1. GaIn3O6 in Pm: PBE+D3(BJ) (remark: doubtful) directional harmonic mean hole mass ⟨1/m_h*⟩⁻¹ 1.989 mₑ
2. BaSrRuTiO6 in P4/nmm, no. 129: DFT (LDA) average DOS within approximately ±0.4 eV of the Fermi level 0.364 states/eV per atom, spin polarization near the Fermi level 3.93 %, largest atomic spin magnetic moment 0.298 Bohr magnetons
3. BiSbSeTe2 in R3m, no. 160, at p = 1.5 GPa: PBE+D3 atomic volume 30.9 A^3/atom
4. LaAgV2O6 in P4/mmm: DFT-PBEsol average DOS within approximately ±0.2 eV of the Fermi level 0.332 states/eV per atom, spin polarization near the Fermi level 32.90 %, largest atomic spin magnetic moment 0.770 Bohr magnetons
5. anatase-type ZrO2 in I41/amd, no. 141: DFT (LDA) lowest zone-center optical phonon frequency (negative if imaginary) 121.0 cm⁻¹
6. thiospinel CuCo2S4: DFT-PBE atomic volume 15.2 A^3/atom; vs observed: volume = 15.14 Å³/atom (diffraction)
7. HfTaNbC3 in P3m1, no. 156, uniaxially strained by -1% along [0001]: DFT-PBE unit cell dimension a 3.214 angstrom, length of lattice vector c 7.770 angstrom, theoretical density 11.67 g/cc, mean nearest-neighbour (NN) spacing 2.250 angstrom, d_min(C–first shell) 2.228 angstrom, longest C bond length in the first coordination shell 2.305 angstrom
8. Fe2P-type BaCl2, -1.5% strain along [11-20], no Poisson relaxation: SevenNet-l3i5+D3(BJ) (machine-learned potential) (remark: without LO-TO splitting) highest Γ-point phonon frequency 225 cm⁻¹
9. PbSnSSe in Amm2, no. 38: MACE-MPA-0 (machine-learned potential) (remark: doubtful: it includes the strain energy of another functional's geometry) enthalpy of formation -0.44 eV/atom
10. Co3Ni2Si10 in I4/mmm, no. 139: MACE-MPA-0 (machine-learned potential) enthalpy of formation -0.46 eV/atom
11. Ag2CuSn in Pm, no. 6: MACE-MPA-0 (machine-learned potential) atomic volume 17.8 A^3/atom
12. rutile NiF2 in P42/mnm, no. 136, +1.6% (001) biaxial strain: PBE+U magnetic moment per atom 0.00 μB per atom
13. Ga4SiO8 in C2/m, no. 12, at p = 1.5 GPa: DFT-PBEsol (remark: doubtful) directional harmonic mean hole mass ⟨1/m_h*⟩⁻¹ 3.969 mₑ
14. Co3Ru3Ni2 in Pmm2, no. 25: PET-OMat-S (machine-learned potential) B_0 206 GPa
15. LiCu3Al4O8 in C2, no. 5: PBEsol+D3 (remark: doubtful: it includes the strain energy of another functional's geometry) enthalpy of formation -2.10 eV/atom
16. Sn3SiS8 in R-3m: DFT (LDA) atomic volume 21.3 A^3/atom
17. RuCoPtNi in Pmmm, no. 47, in the FeCoPtNi lattice: WC calculated energy gap 0.00 eV
18. Pb3ZrTi2O9 in Pmm2, +1% biaxial strain in the (001) plane: PET-MAD-S 1.6 (machine-learned potential) atomic volume 13.6 A^3/atom
19. CuAu-ordered In0.5Ga0.5Sb: DFT-PBE lowest zone-center optical phonon frequency (negative if imaginary) 43.24 cm⁻¹
20. HfIn3N4 in Pm-3m, no. 221, in the HfTi3N4 lattice: PET-OMAD-S (machine-learned potential) B_0 505 GPa
21. ordered Ba0.5Sr0.5ZrO3 in Pmm2, no. 25, uniaxially strained by +3% along [001]: PBEsol0 calculated energy gap 5.66 eV
22. NaLaZr2O6 in Cm, no. 8: DFT-PBE (remark: doubtful) average electron effective mass 0.73 mₑ
23. ordered Ga0.4In0.2Al0.4N in R3m, no. 160, +1% (0001) biaxial strain: DFT (LDA) unit cell dimension a 3.004 angstrom, length of lattice vector c 36.57 angstrom, theoretical density 6.593 g/cc, mean nearest-neighbour (NN) spacing 2.093 angstrom, d_min(In–first shell) 2.250 angstrom, longest In bond length in the first coordination shell 2.258 angstrom
24. ordered Ga0.625Al0.375N in Cm, no. 8, 58% unlike-species pairs, Cm ordering: MS2 (remark: doubtful: it includes the strain energy of another functional's geometry) energy per atom referenced to the P3m1 atomic arrangement -3.050 meV/atom